DFT results

chromite (FeCr2O4) | GGA-PBEsol | isotropic shear modulus 59.6 GPa | isotropic Young's modulus 162 GPa | isotropic Poisson's ratio 0.362 | elastic constant C11 261 GPa | elastic constant C12 163 GPa | elastic constant C13 163 GPa; vs experimental value: shear modulus = 104.9 GPa (chromite, spinel, single crystal, 298 K), C11 = 322.5 GPa (chromite, single crystal, 298 K), C12 = 144 GPa (chromite, spinel, single crystal, 298 K)
Na3VB6O13 in P2_12_12_1, no. 19 | r²SCANh | calculated band gap 4.87 eV
cubic BaSnO3 | rev-vdW-DF2 | lattice constant a 4.147 Å; vs experimental value: a = 4.117 Å (cubic)
CuSiO3·H2O in R-3, no. 148 | r²SCAN+D4 | isotropic shear modulus 43.8 GPa | isotropic Young's modulus 115 GPa | isotropic Poisson's ratio 0.309 | elastic constant C11 160 GPa | elastic constant C12 75.1 GPa | elastic constant C13 63.3 GPa
orthorhombic EuF3 | MACE-MPA-0 (a learned potential that was trained on PBE), at its own relaxed structure and not DFT's | energy of formation -3.46 eV/atom; vs experimental value: formation enthalpy = -1620 kJ/mol, or -4.198 eV/atom (orthorhombic)
Hg3Se2Br2 in C2/m, no. 12 | revPBE (remark: it relaxed far from the starting structure) | lattice constant a 20.367 Å | lattice constant b 10.177 Å | lattice constant c 10.244 Å | cell angle β 87.43 degrees; vs experimental value: a = 17.529, b = 9.408, c = 9.775 Å (on the paper's own axes)
ScSI in Pmmn, no. 59 | r²SCAN+rVV10, corrected for spin-orbit coupling | energy of formation -1.87 eV/atom
GaBr3 in P21/c | B3LYP (remark: it relaxed far from the starting structure) | calculated least direct gap 5.26 eV
Y3Ga5O12 in Ia-3d | r²SCAN0 | calculated least direct gap 6.67 eV; vs experimental value: optical gap = 5.5 eV (295 K, absorption onset)
2H-MoSe2 | HSE06+D3, Reuss's bound, as under hydrostatic pressure | bulk modulus 61 GPa; vs experimental value: bulk modulus = 45.7 GPa (2H, high-pressure X-ray diffraction)
rock-salt TmAs | LDA | energy of formation -1.57 eV/atom; vs experimental value: formation enthalpy = -72.8 kcal/mol (NaCl structure)
ilmenite FeTiO3 in R-3, no. 148 | r²SCAN+D3 | calculated band gap 0.08 eV
C15 ScNi2 | BEEF-vdW | volume 13.9 Å³/atom; vs experimental value: volume = 13.72 Å³/atom (diffraction)
foordite SnNb2O6 | HSE06+D3 | energy of formation -2.41 eV/atom
BaTi4O9 in Pmmn, no. 59 | r²SCAN0 | static permittivity 38.0; vs experimental value: static permittivity = 38 (ceramic, at 4 GHz)
TiCl4 in P2_1/c, no. 14 | PET-OMat (a learned potential that was trained on PBE), at its own relaxed structure and not DFT's | energy of formation -1.59 eV/atom
AlB2-type ScB2 | r²SCAN | bulk modulus 196 GPa; vs experimental value: bulk modulus = 196 GPa (powder, high-pressure X-ray diffraction)
CaZn2P2 in P-3m1, on the r2SCAN structure | CAM-B3LYP | calculated least direct gap 4.33 eV
GdIr2 in Fd-3m | RPBE | energy of formation -0.77 eV/atom; vs experimental value: formation enthalpy = -210 kJ/mol (powder, direct synthesis calorimetry)
rock-salt RbI | B3LYP | volume 54.3 Å³/atom; vs experimental value: volume = 49.21 Å³/atom (diffraction)
Ba2V2Te2O11 in P21/m | SCAN | volume 16.2 Å³/atom; vs experimental value: volume = 16.18 Å³/atom (293 K, diffraction)
sulvanite Cu3NbS4 in P-43m | rVV10 | lattice constant a 5.518 Å; vs experimental value: a = 5.5 Å (X-ray diffraction)
K3CdB5O10 in P2_1/c, no. 14, geometry: r2SCAN | DD-RSH-CAM with r²SCAN's spin-orbit coupling | calculated band gap 8.52 eV
Eu2ZnGe2OS6 in P-421m | LDA | energy of formation -1.32 eV/atom